Computed values

| Formula | Space group | Case | Method | Remark | Result | expt. |
|---|---|---|---|---|---|---|
| AuCuSn2 | P-3m1 | -3.6% uniaxial strain along [0001] | DFT (PBE) | - | mean density of states in a window of roughly ±0.2 eV centred on EF 0.337 states/eV per atom; average electron speed at the Fermi level 11.36 10⁵ m/s; E_strained − E_unstrained 11.19 meV per atom; stress along the uniaxial loading direction (positive for tension) -4.942 GPa | - |
| CrB-type ZrNi | - | - | DFT (PBEsol) | - | mean density of states in a window of roughly ±0.2 eV centred on EF 0.678 states/eV per atom; average electron speed at the Fermi level 3.171 10⁵ m/s | - |
| LaMn2Si2 | I4/mmm | +4.5% uniaxial strain along [110] | MS2 | - | mean density of states in a window of roughly ±0.2 eV centred on EF 0.543 states/eV per atom; spin polarization near the Fermi level -38.44 %; maximum spin magnetic moment on a single atom 2.114 Bohr magnetons | unstrained LaMn2Si2 (I4/mmm): ordered moment = 2.74 μB (for Mn, 4.2 K, neutron powder diffraction) |
| ZnTlGe | P63mc | on the lattice of LiTlGe | DFT (PBE) | - | mean density of states in a window of roughly ±0.2 eV centred on EF 0.414 states/eV per atom | - |
| Ag3Ni3Sn2 | P-6m2 | - | r²SCAN+rVV10 | - | mean density of states in a window of roughly ±0.2 eV centred on EF 0.585 states/eV per atom | - |
| tetragonal Pt2Si | - | +0.5% biaxial strain in the (001) plane | DFT (PBE) | - | mean density of states in a window of roughly ±0.2 eV centred on EF 0.278 states/eV per atom; average electron speed at the Fermi level 9.531 10⁵ m/s; E_strained − E_unstrained 0.724 meV per atom; direction-averaged in-plane stress σip (positive for tension) 1.376 GPa | - |
| NaLaFeTaO6 | F-43m | at 6 GPa | DFT (PBEsol) | - | mean density of states in a window of roughly ±0.2 eV centred on EF 0.364 states/eV per atom | - |
| TiW2NbSi4 | Pmm2 | +2% uniaxial strain along [010] | rSCAN | - | mean density of states in a window of roughly ±0.2 eV centred on EF 0.434 states/eV per atom | - |
| FeCoPt2 | F-43m | - | DFT (PBE) | - | mean density of states in a window of roughly ±0.2 eV centred on EF 1.048 states/eV per atom; average electron speed at the Fermi level 2.670 10⁵ m/s; spin polarization near the Fermi level -49.82 %; maximum spin magnetic moment on a single atom 3.040 Bohr magnetons | - |
| RuPd2NiSi4 | Pm | - | DFT (PBE) | - | mean density of states in a window of roughly ±0.2 eV centred on EF 0.263 states/eV per atom | - |
| WMoGeSi3 | Cm | - | DFT (PBEsol) | - | mean density of states in a window of roughly ±0.2 eV centred on EF 0.103 states/eV per atom | - |
| SnPb4CGe4 | R3m | - | WC | - | mean density of states in a window of roughly ±0.2 eV centred on EF 0.216 states/eV per atom | - |
| ZrPtSe4 | P-3m1 | - | vdW-DF-cx | - | mean density of states in a window of roughly ±0.2 eV centred on EF 0.150 states/eV per atom | - |
| TaSe2 | - | 2D form, +2.4% biaxial strain in its plane | DFT (PBE) | - | mean density of states in a window of roughly ±0.2 eV centred on EF 0.841 states/eV per atom; E_strained − E_unstrained 15.53 meV per atom; average in-plane stress σ2D (+ tensile, − compressive) 2.876 N/m | - |
| Cu | Fm-3m | - | r2SCAN meta-GGA | - | mean density of states in a window of roughly ±0.2 eV centred on EF 0.286 states/eV per atom; average electron speed at the Fermi level 11.39 10⁵ m/s; G_Hill 57.54 GPa; Hill Young's modulus EH 154.4 GPa; elastic stiffness constant C11 201.1 GPa; elastic stiffness constant C12 143.8 GPa | shear modulus = 47 GPa (298 K), Young's modulus = 125 GPa (fcc), C11 = 168.4 GPa (single crystal, 300 K), C12 = 123 GPa (fcc, single crystal, 298 K) |
| Ti2CdPb | Pmmm | +0.75% biaxial strain in the (001) plane | DFT (PBEsol) | - | mean density of states in a window of roughly ±0.2 eV centred on EF 0.830 states/eV per atom; average electron speed at the Fermi level 3.147 10⁵ m/s; E_strained − E_unstrained 1.160 meV per atom; direction-averaged in-plane stress σip (positive for tension) 1.410 GPa | - |
| HfNbO4 | P-4m2 | - | DFT (PBE) | - | mean density of states in a window of roughly ±0.2 eV centred on EF 0.649 states/eV per atom | - |
| HfNi2Si2 | I4/mmm | -2% uniaxial strain along [001] | r2SCAN meta-GGA | - | mean density of states in a window of roughly ±0.2 eV centred on EF 0.452 states/eV per atom | - |
| FeAuGa2 | P4/mmm | - | DFT (PBEsol) | - | mean density of states in a window of roughly ±0.2 eV centred on EF 0.487 states/eV per atom; average electron speed at the Fermi level 4.035 10⁵ m/s; G_Hill 17.00 GPa; elastic stiffness constant C11 243.8 GPa; elastic stiffness constant C12 98.04 GPa; elastic stiffness constant C13 134.5 GPa | - |
| HfVO4 | I-4m2 | started as F222 | DFT-LDA | - | mean density of states in a window of roughly ±0.2 eV centred on EF 0.536 states/eV per atom; spin polarization near the Fermi level 88.69 %; maximum spin magnetic moment on a single atom 0.872 Bohr magnetons; energy relative to the I-4m2 phase 0.03 meV per atom | - |
| tetragonal CsO2 | I4/mmm | at 2 GPa | revPBE | - | mean density of states in a window of roughly ±0.2 eV centred on EF 2.284 states/eV per atom; average electron speed at the Fermi level 0.817 10⁵ m/s; unscreened plasma energy averaged over polarisation directions 1.641 eV; basal-plane Drude plasma energy ħω_p 1.254 eV; ħω_p,c 2.220 eV; directionally averaged resistivity–mean free path product 14.71 10⁻¹⁶ Ω m² | - |
| HfTiMoN3 | P3m1 | - | RPBE | - | mean density of states in a window of roughly ±0.2 eV centred on EF 0.534 states/eV per atom | - |
| TaS2 | - | 2D form, +1.5% biaxial strain in its plane | revPBE+SOC | - | mean density of states in a window of roughly ±0.2 eV centred on EF 0.532 states/eV per atom | - |
| Ni6GaSn | P-6m2 | - | DFT (PBEsol) | doubtful | mean density of states in a window of roughly ±0.2 eV centred on EF 0.840 states/eV per atom | - |